[DFT-r2SCAN] Hf3Ta2WN6 [P3m1], +3% uniaxial strain along [11-20]: DOS within ~0.4 eV of EF = 0.323 states/eV per atom, elastic strain energy = 13.60 meV/atom, axial stress under uniaxial loading (tensile positive) = 13.61 GPa
[rev-vdW-DF2] trigonal Pt₃Sn₂S₅Se₅ [P3m1, trigonal], pressurized to 2 GPa: DOS within ~0.4 eV of EF = 0.185 states/eV per atom
[TPSS] trigonal Zr₃HfSe₆Te₂ [P3m1, trigonal]: DOS within ~0.4 eV of EF = 0.223 states/eV per atom
[SG4] cubic RuTi₁₅ [Pm3̄m, cubic]: DOS within ~0.4 eV of EF = 1.777 states/eV per atom
[DFT-r2SCAN] orthorhombic Sc₇Ge₂Te₂ [Imm2, orthorhombic], +1.5% uniaxial deformation along [001]: DOS within ~0.4 eV of EF = 0.870 states/eV per atom, elastic strain energy = 0.989 meV/atom, axial stress under uniaxial loading (tensile positive) = 1.177 GPa
[SOGGA11] trigonal SnPtHf₆ [P3̄, trigonal]: DOS within ~0.4 eV of EF = 0.809 states/eV per atom
[DFT-HSE06] cubic In₃S₄ [Fd3̄m, cubic], biaxially strained by +2% in the (001) plane: DOS within ~0.4 eV of EF = 0.294 states/eV per atom
[DFT-r2SCAN] TiCo6Ge6 [P6/mmm], -2.25% uniaxial strain along [0001]: DOS within ~0.4 eV of EF = 0.588 states/eV per atom, elastic strain energy = 7.168 meV/atom, axial stress under uniaxial loading (tensile positive) = -8.393 GPa
[SOGGA] rhombohedral WScMg₂O₆ [R3, rhombohedral], R3 ordering, 25% unlike pairs: DOS within ~0.4 eV of EF = 0.602 states/eV per atom
[DFT-PBEsol] monoclinic Ni₆PtCoSi₈ [Pm, monoclinic], (001) in-plane biaxial strain of -3%, no out-of-plane cell relaxation: DOS within ~0.4 eV of EF = 0.255 states/eV per atom, elastic strain energy = 31.03 meV/atom, direction-averaged in-plane stress σip (positive for tension) = -14.35 GPa
[DFT (LDA)] monoclinic PtTi₂HfSe₈ [P2/m, monoclinic]: DOS within ~0.4 eV of EF = 0.368 states/eV per atom
[DFT-HSE06] Ru2PdNiSiGe3 [P1], P1 order with 50% unlike pairs: DOS within ~0.4 eV of EF = 0.229 states/eV per atom
[DFT-HSE06] trigonal Al₃Y₉SO₂ [P3̄m1, trigonal], -0.75% uniaxial deformation along [0001]: DOS within ~0.4 eV of EF = 0.543 states/eV per atom
[PBEsol+SOC] trigonal W₃TiS₇Te [P3m1, trigonal]: DOS within ~0.4 eV of EF = 0.176 states/eV per atom
[DFT-r2SCAN] Hf4Mn2Ir4NiPtAl4 [I-42m]: DOS within ~0.4 eV of EF = 0.400 states/eV per atom
[DFT-r2SCAN] hexagonal AlW₂NbC₂ [P6₃/mmc, hexagonal] (remark: doubtful: the average over energy may be far from the value at the Fermi level itself, and can even change the other way): DOS within ~0.4 eV of EF = 0.506 states/eV per atom
[DFT-HSE06] trigonal Mo₂NbSiC₄ [P3m1, trigonal], P3m1 ordering, 30% unlike pairs: DOS within ~0.4 eV of EF = 0.354 states/eV per atom
[DFT (LDA)] monoclinic Au₅Mo [P2/m, monoclinic], biaxially strained by +1.6% in the (001) plane: DOS within ~0.4 eV of EF = 0.918 states/eV per atom, maximum local spin moment = 0.701 μB
[DFT-PBEsol] Ni2Co3RuSi4 [P2/m]: DOS within ~0.4 eV of EF = 0.670 states/eV per atom
[BLYP] trigonal CuCa₂SrSi₂O₈ [P3̄m1, trigonal] (remark: doubtful: the run may have ended in a false, metastable or unconverged electronic or spin state): DOS within ~0.4 eV of EF = 0.330 states/eV per atom, maximum local spin moment = 0.000 μB
[DFT (LDA)] L10 iron palladium, parallel magnetic moments: DOS within ~0.4 eV of EF = 0.823 states/eV per atom, spin polarisation of the electronic states near the Fermi level = -45.12 %, maximum local spin moment = 2.745 μB [measured: FePd (P4/mmm): ordered moment 3.01 μB (for Fe, extrapolated from room temperature to 0 K, by neutron diffraction)]
[DFT-r2SCAN] orthorhombic GaAlNAs [Pmm2, orthorhombic], Pmm2 ordering, 44% unlike pairs: DOS within ~0.4 eV of EF = 0.108 states/eV per atom
[DFT-PBEsol] monoclinic Cu₅Sn₂S₇ [C2, monoclinic]: DOS within ~0.4 eV of EF = 0.353 states/eV per atom
[DFT-r2SCAN] monoclinic SnCdAsP [C2, monoclinic]: DOS within ~0.4 eV of EF = 0.075 states/eV per atom